ZrTiSiGe (Pmm2) / DFT (LDA) (remark: doubtful: it includes the strain energy of another functional's geometry) / energy of formation -0.6 eV per atom
dhcp Al, input structure in space group P63/mmc / SevenNet-l3i5 (machine-learned potential) / volume 16 Å³ per atom [experiment: Al (Fm-3m): volume = 16.60 Å³/atom (diffraction)]
Pt2S2SeTe (C2/m), +1% uniaxial deformation along [010] / r²SCAN+D3(BJ) / lattice constant a 12.49 Å / lattice constant b 3.732 Å / lattice constant c 12.73 Å / density 8.473 g/cm³ / mean distance to the nearest neighbour 2.450 Å / shortest distance from Te to its first shell of neighbours 2.626 Å
LuAgOS (I-4m2) / DFT (PBEsol) / volume 17 Å³ per atom
LiBiO3 (R-3c), ε_biax = -1% in the (0001) plane / MACE-MPA-0 (machine-learned potential) / volume 12 Å³ per atom
W4Se7Te (Cm) / TASK / calculated smallest direct gap 1.424 eV
MgGeSi2O7 (C2), fixed MgSnSi2O7 cell / HSE06@PBE / calculated band gap 4.4 eV
Nb2WVO8 (Cmm2), ε_biax = -1.5% in the (001) plane / LAK / calculated band gap 0.0 eV
SnReS4 (P3m1) / rev-vdW-DF2 / volume 21 Å³ per atom
HfZr2O6 (Immm), at p = 4 GPa / DFT (PBEsol) (remark: doubtful) / hole mass (harmonic mean over directions) 0.699 m_e
Ni3Sn3In (Cm) / SevenNet-0 (machine-learned potential) / volume 18 Å³ per atom
TiWAl2 (Pmmm) / DFT (PBE) / density of states within about 0.2 eV of the Fermi level 0.527 states/eV per atom / mean Fermi velocity 4.150 10⁵ m/s